DFT results

At the B3PW91 level, Al2 B1 Cu4 In1 S8 (space group No. 5) shows a computed bandgap of 3.00 eV. At the HISS level, the (100) surface of KP (space group P212121) (6.0 Å film) shows a computed bandgap of 1.52 eV. According to HSE06, the (10-10) surface of PdNiGe (space group P-62m) (10.8 Å film) has a computed bandgap of 0.00 eV. At the HSE06 level, the Bi1 Na3 Sb2 Sr3 (10-10) surface (space group No. 189) (21.3 Å thick film) shows a computed bandgap of 0.87 eV. At the HSE06 level, the Rh2 Ti1 (100) surface (space group No. 65) (7.6 Å thick film) shows a computed bandgap of 0.00 eV. At the HSE06 level, Hg3 Mg1 Se1 Te3 (space group No. 1) shows a computed bandgap of 0.35 eV. According to vdW-DF, Ga2 Se4 Zn1 (space group No. 227) has a computed bandgap of 0.00 eV. Experiment gives Ga2 Se4 Zn1 (defective stannite, I-42m) a band gap of 2.32 eV (single crystal, 298 K, optical absorption). According to r2SCAN, Cu1 Pt2 W1 (space group No. 65) has a computed bandgap of 0.00 eV. At the r2SCAN+D3(BJ)+SOC level, Al1 Se8 W4 (space group No. 216) shows a computed bandgap of 0.00 eV. At the r2SCAN level, the C1 Cr2 Sc2 Si2 (100) surface (space group No. 12) (4.2 Å thick film) (remark: doubtful: the cell isn't fully relaxed) shows a computed bandgap of 0.00 eV. According to GAM, Ag1 Al1 Cu1 Ga1 Te4 (space group No. 5) has a computed bandgap of 0.27 eV. At the HSE06 level, the (101) surface of GdNbO4 (space group I41/a) (9.4 Å film) (remark: doubtful: the cells may differ in a second way, such as a distortion that only some of them made, so their differences needn't come from the stated change) shows a computed bandgap of 5.12 eV. As measured, bulk GdNbO4 (monoclinic fergusonite, C2/c) has a band gap of 4.93 eV (powder, UV-vis diffuse reflectance).